Simulation summary

crystal	space group	case	method	average volume per atom [Å³ per atom]	measured
LaHfNO2	Pmma	at 3 GPa	r2SCAN meta-GGA	14	-
cubic strontium tin oxide	-	at 2.5 GPa	PET-OMat-S (machine-learned potential)	14	SrSnO3 (Pnma) at ambient pressure: volume 13.07 Å³/atom (diffraction)
RuMoCN	P-6m2	-	DFT (PBEsol)	10	-
Nd2Li3Ag	R-3m	+3% uniaxial strain along [0001]	PET-OMat-S (machine-learned potential)	23	-